Computed values

SiMe3(OMe), 350 °C by our DFT code (PBE-D3) => energy of the transition state on the oxide 0.86 eV, reaction energy on the oxide surface -0.26 eV, log10 of the oxide selectivity 1.96, log10(coated area/total area) for the slower surface -1.49
trigonal Al2WO6 [P-31m], (0001) slab by HSE06, with the vacuum from r2SCAN+rVV10 => IP (HSE06) 9.74 eV, HSE06 electron affinity 5.93 eV
orthorhombic Zr3Al5Sb2 [Cmmm] by DFT-r2SCAN => net spin moment 0.00 μ_B/atom
monoclinic AlWN3 [Cc], O at the N position by the study of a defect in HSE06 (on r2SCAN's structures) => depth of the defect donor level from the conduction band edge (HSE06 hybrid functional) 0.85 eV, defect acceptor ionization energy EA − EV calculated with HSE06 2.40 eV, HSE06 energy separation between the deepest defect level and the nearest band edge 0.85 eV
hexagonal Hf4CS [P63/mmc], (0001) slab, another cut by DFT-r2SCAN => surface energy γ 2.09 J/m^2
GaSe:Zn ([Zn] = 10^18.5 cm⁻³, growth temperature 900 °C, anion share 0.7) by HSE06 defect energies => acceptor depth 0.270 eV
orthorhombic P2O5 [Fdd2] by DFT-r2SCAN => cell volume per atom 12.7 A^3/atom; vs lab value: volume 12.45 Å³/atom (diffraction)
fluorite-type BaBr2 by r2SCAN+rVV10 => mass density 4.39 g/cc, signed distance to the hull of all other phases (positive above) 23 meV per atom, cohesive energy (E_coh) 4.26 eV per atom; vs lab value: BaBr2 (Pnma): density 4.78 g/cm³ (printed as specific gravity), cohesive energy 3.97 eV per atom
hexagonal HfRh3B4 [P63/m] by DFT-r2SCAN => net spin moment 0.00 μ_B/atom
TiN: the TiN(001) surface with 1 Cl and 2 H added, and 1 N removed, structure a6bad6 by our DFT code (PBEsol) => relative energy (starting structure = 0) -2.90 eV
rhombohedral LiSbO3 [R-3] by DFT-HSE06 => calculated smallest valence-to-conduction band separation at the same k-point 5.10 eV
MgZn2CdSe4 on +0.4%-strained Ga3InAs4 (cation first) by HSE06 with PBE spin-orbit shift and PBE potential alignment (remark: positive if it keeps its carrier in the second material) => valence band offset 1.51 eV, CBM offset -0.0220 eV
TiPtAu [P4/nmm], (111) surface by DFT-r2SCAN => workfunction 4.28 eV
monoclinic BaBe4O5 [C2/m] by DFT-r2SCAN => cell volume per atom 9.3 A^3/atom
cubic PaHg3 [Fm-3m] by DFT-r2SCAN => E_f 0.00 eV per atom
cubic LuPdPb [F-43m], (110) slab by r2SCAN+rVV10 => workfunction 4.08 eV
875 °C-grown MoSe2 + 10% WSe2 alloy (anion share 0.75, Nb dopant at 10^19.2 atoms/cm³) by VASP (PBEsol with hybrid band edges) => acceptor depth 0.146 eV, base-10 logarithm of the equilibrium solubility in cm⁻³ 20.55, supersaturation of the dopant -0.713 eV
monoclinic TiOBr2 [C2/m] by HSE06+D3 => cell volume per atom 21.0 A^3/atom
orthorhombic ScOBr [Pmmn] by HSE06+D3 => E_f -3.00 eV per atom
LuCo2B2C [I4/mmm], interstitial H by DFT-r2SCAN => binding energy of an extra hydrogen atom to the host lattice -0.32 eV, V(host + one H atom) − V(host) 0.5 Å3, net spin moment change of the simulation cell after inserting one hydrogen atom 1.01 Bohr magnetons
Ti2TaNb [Immm] by r2SCAN+rVV10 => mass density 8.74 g/cc, signed distance to the hull of all other phases (positive above) 66 meV per atom, cohesive energy (E_coh) 6.17 eV per atom, density of states at the Fermi energy 1.33 per eV per atom
Ba2NiSi3 [P-62m], (21-30) surface, no spin by DFT-r2SCAN (remark: perhaps lowered by a distortion) => surface energy γ 0.79 J/m^2
Si: silicon with 3 B added and 4 Si removed, in charge state −2, structure 8db2bb by our DFT code (PBEsol) => relative energy (starting structure = 0) -0.13 eV
KLiPt [P4/nmm] by r2SCAN+rVV10 => cell volume per atom 22.8 A^3/atom